DFT results

Calculations on the lutetium silicide Lu3Si4 in Immm, #71 with DFT-r2SCAN yield a volume per atom of 19 Å^3/atom.

With r2SCAN+rVV10, we obtain for Mg2Si2As3P in C2, #5 a modulus of rigidity (G) of 33 GPa and a modulus of elasticity in tension of 85 GPa.

With DFT-r2SCAN, we obtain for DyTiSbO6 in P312, #149 a mass density of 6.33 g/cm³ and an energy above the lowest-energy combination of other phases of 24 meV atom⁻¹.

With the study of adsorption in HSE06 (starting from r2SCAN+rVV10's structures), we obtain for the (101) facet of lanthanum tin oxide LaSnO in P4/nmm, #129 (slab: large) an E_ad of H using HSE06 of -0.01 eV.

With DFT-r2SCAN, we obtain for intermetallic Ti5Zn2Al in I4/mmm, #139 a volume per atom of 16 Å^3/atom.

Calculations on MnCdBi in P4/nmm with DFT-r2SCAN yield a formation energy of 0.0 eV/atom.

With DFT-r2SCAN, we obtain for the (10-12) facet of tungsten digermanide (WGe2) in P6222, #180 a surface energy σ of 1.1 J/m².

With optB88-vdW, we obtain for 2H-tantalum(IV) selenide in P63/mmc, #194 a volume per atom of 23 Å^3/atom. Experimentally, it has a volume of 21.58 Å³/atom (diffraction).

Calculations on the silver mercury gallium selenide AgHg2GaSe4 in I-42m, #121 with r2SCAN+rVV10 yield a lowest antisite pair formation energy of 0.17 eV.

With DFT-r2SCAN, we obtain for intermetallic ReNi2 in Immm, #71 a formation energy of 0.0 eV/atom.

Calculations on silver(I) molybdate (Ag2MoO4) in Fd-3m, #227 with HSE06 with spin-orbit coupling where it matters, at 300 K yield a density of states effective mass for electrons m_de with the HSE06 hybrid functional of 1.00 m₀.

With r2SCAN+U, we obtain for Cr(SO4)F in C2/c a mass density of 3.46 g/cm³ and an energy above the lowest-energy combination of other phases of -5 meV atom⁻¹.

With DFT-HSE06, we obtain for CaSi(BO3)2 in R-3, #148 a formation energy of -2.8 eV/atom.

Calculations on the (100) surface of tetragonal TiSnO3 in P4mm with r2SCAN+U+rVV10 yield a VBM depth below vacuum of 5.2 eV.

Calculations on the barium nickel phosphide BaNi10P6 in Pnma, #62 with DFT-r2SCAN yield a mass density of 6.74 g/cm³, an energy above the lowest-energy combination of other phases of 5 meV atom⁻¹, a cohesion energy of 4.74 eV/atom and a density of states at the Fermi level of 0.50 per eV per atom.

With G0W0 with the Bethe-Salpeter equation (from r2SCAN), we obtain for AcSBr in P21/c, #14 a G0W0-BSE energy of the first direct exciton of 4.46 eV and a calculated electron–hole binding energy counted in the optical gap E_opt of 0.63 eV.